Calculations on ThCu2Pb2 in P4/nmm with PBEsol yield a volume of 21.6 Å³ per atom.
Calculations on Cs2SnBr3I3 in Fmm2 (+1.2% biaxial strain in the (100) plane) with PET-MAD-S 1.6+D3(BJ) (machine-learned potential) yield a volume of 39.6 Å³ per atom.
With r2SCAN, we obtain for Ca₄CI₄ in I4/mmm (at a pressure of 3 GPa) a volume of 27.8 Å³ per atom.
Calculations on MoSiC₂ in P3m1 (at a pressure of 16 GPa) with PBEsol yield a volume of 10.7 Å³ per atom.
With PET-OMat-S (machine-learned potential), we obtain for Co₃NiIn₂ in Amm2 (remark: doubtful: it relaxed to a cell whose proportions differ from the given one's by over 8%) a volume of 14.1 Å³ per atom.
Calculations on NbIr in Pmma with PBE yield a volume of 16.2 Å³ per atom. In experiments on NbIr (P4/mmm), the volume is 15.67 Å³/atom (diffraction).
With SevenNet-0 (machine-learned potential), we obtain for BaSrZr₂O₆ in Fm-3m a volume of 15.1 Å³ per atom.
With PET-OMat-S (machine-learned potential), we obtain for Ga₃P₂As in I-4m2 a volume of 21.8 Å³ per atom.
With AM05, we obtain for gamma′-TiNi₃ a volume of 11.2 Å³ per atom. In experiments on TiNi3 (P63/mmc), the volume is 11.67 Å³/atom (diffraction).
Calculations on Ir₂Ni₆GeSi₇ in Pm (biaxially strained by -0.5% in the (001) plane) with SevenNet-l3i5 (machine-learned potential) yield a volume of 13.0 Å³ per atom.
Calculations on W₂CuAl₅ in P4/mmm (-0.8% [100] uniaxial strain) with PBE yield a volume of 14.8 Å³ per atom.
Calculations on In₄PAs₂Sb in Pmm2 (biaxially strained by +2.4% in the (001) plane) with PET-OMat-S (machine-learned potential) yield a volume of 31.1 Å³ per atom.
Calculations on Ti2ZrMoSi4 in Pm (+3.6% uniaxial strain along [100]) with PBE yield a volume of 15.7 Å³ per atom.
Calculations on Cu₂CoMnO₄ in I-4m2 (biaxially strained by -1% in the (001) plane) with MACE-MPA-0 (machine-learned potential) (remark: doubtful: it relaxed to a cell whose proportions differ from the given one's by over 8%) yield a volume of 10.6 Å³ per atom.
With LDA, we obtain for ZrZn₃ in Pm-3m a volume of 15.4 Å³ per atom.
With GFN1-xTB (tight binding), we obtain for InGaPAs in P3m1 (biaxially strained by -2.4% in the (0001) plane) a volume of 23.6 Å³ per atom.